Simulation summary

DFT (PBE) gives orthorhombic NbVN₂ [Pmma, orthorhombic] ((010) plane strained biaxially by +0.5%) a volume of 9.8 Å³/atom.
PET-MAD-S 1.6 (machine-learned potential) predicts that SnSi5 [P3m1] (remark: without LO-TO splitting) has a highest zone-center phonon frequency of 494 cm-1.
DFT (PBE) predicts that HfTi3N4 [P4/mmm] (+3% biaxial strain in the (100) plane, other dimensions held) has a theoretical band gap of 0.00 eV.
When InBr (Cmcm) is measured, the volume is 32.67 Å³/atom (diffraction). optB88-vdW gives InBr [Pm-3m] a volume of 31.8 Å³/atom.
SevenNet-l3i5 (machine-learned potential) gives RuCuAl2 [Cmmm] (remark: without LO-TO splitting) a highest zone-center phonon frequency of 387 cm-1.
DFT (PBEsol) predicts that rhombohedral GeSi₇ [R3, rhombohedral] ((0001) plane strained biaxially by +2.4%) has a density of states within about 0.2 eV of the Fermi level of 0.125 states/eV per atom, an energy relative to the unstrained cell of 11.84 meV/atom and a mean in-plane stress, positive in tension of 4.108 GPa.
PBE+rVV10L predicts that monoclinic InNbS₂Se₂ [Pm, monoclinic] has a density of states within about 0.2 eV of the Fermi level of 0.263 states/eV per atom.
DFT (PBE) gives tetragonal Pb₃ZrTi₂O₉ [P4mm, tetragonal] (uniaxial strain ε = +2.4% along [001]) a lattice constant a of 3.897 Å, a lattice constant c of 14.47 Å, a density of 7.195 g/cm³, a mean distance to the nearest neighbour of 2.032 Å, a shortest distance from Pb to its first shell of neighbours of 2.490 Å and a longest distance from Pb to its first shell of neighbours of 2.508 Å.